Computed values

Formula  Symmetry  Case  lab value  Method  Remark  Result
CaPtP  I41md  -  -  GGA-PBEsol  -  average DOS within approximately ±0.2 eV of the Fermi level 0.332 states/eV per atom; isotropic shear modulus μ (Hill approximation) 43.36 GPa; isotropic Young's modulus in the Voigt–Reuss–Hill (VRH) scheme 114.9 GPa; single-crystal elastic constant C11 151.6 GPa; single-crystal elastic constant C12 60.75 GPa; single-crystal elastic constant C13 94.70 GPa
Au3AsTe4  I-42m, tetragonal  biaxially strained by +1.5% in the (001) plane  -  r2SCAN+D4  -  average DOS within approximately ±0.2 eV of the Fermi level 0.403 states/eV per atom; elastic strain energy 1.537 meV per atom; mean in-plane normal stress in the tension-positive convention 0.524 GPa
PdMg5  P-62m, hexagonal  -  -  LDA  -  average DOS within approximately ±0.2 eV of the Fermi level 0.365 states/eV per atom
Mg3La  Fm-3m  -  -  rSCAN  -  average DOS within approximately ±0.2 eV of the Fermi level 0.457 states/eV per atom; average vF 6.099 10⁵ m/s
tetragonal Mn3Ga  -  +2% uniaxial deformation along [001]  unstrained Mn3Ga (I4/mmm): ordered moment 2 μB (powder, for Mn, neutron diffraction)  GGA-PBEsol  -  average DOS within approximately ±0.2 eV of the Fermi level 0.852 states/eV per atom; average vF 2.814 10⁵ m/s; spin polarisation near the Fermi level -49.09 %; maximum atom-resolved spin moment 2.566 μB; elastic strain energy 1.565 meV per atom; uniaxial tensile stress (negative in compression) 2.315 GPa
TlInS  Cmcm, orthorhombic  biaxially strained by -0.8% in the (001) plane  -  HSE  -  average DOS within approximately ±0.2 eV of the Fermi level 0.113 states/eV per atom; elastic strain energy 0.857 meV per atom; mean in-plane normal stress in the tension-positive convention -0.571 GPa
Hf2NiAu  P4mm  -  -  r2SCAN-L  -  average DOS within approximately ±0.2 eV of the Fermi level 0.593 states/eV per atom; average vF 3.983 10⁵ m/s
vanadium monosulfide  Pnma, orthorhombic  [001], [100] shear strain component = +1.5%  -  r²SCAN  -  average DOS within approximately ±0.2 eV of the Fermi level 0.870 states/eV per atom; elastic strain energy 1.171 meV per atom; shear stress τ 1.834 GPa
cubic tetranickel nitride  -  biaxially strained by +2.4% in the (001) plane  -  optB88-vdW+SOC  -  average DOS within approximately ±0.2 eV of the Fermi level 1.661 states/eV per atom; maximum atom-resolved spin moment 0.630 μB; largest orbital moment magnitude on any atom 0.104 μB
Zr2WV3  R-3m, rhombohedral  in the unit cell of Zr2WMo3  -  HSE  -  average DOS within approximately ±0.2 eV of the Fermi level 1.715 states/eV per atom
ZnCuGaAl  Cmme  -  -  r2SCAN+SOC  -  average DOS within approximately ±0.2 eV of the Fermi level 0.301 states/eV per atom
CaMn2Bi2  P-3m1, trigonal  -  ordered moment 3.85 μB (trigonal CaAl2Si2-type, for Mn, neutron diffraction)  LDA  not the ground state  average DOS within approximately ±0.2 eV of the Fermi level 1.125 states/eV per atom; spin polarisation near the Fermi level -54.40 %; maximum atom-resolved spin moment 3.924 μB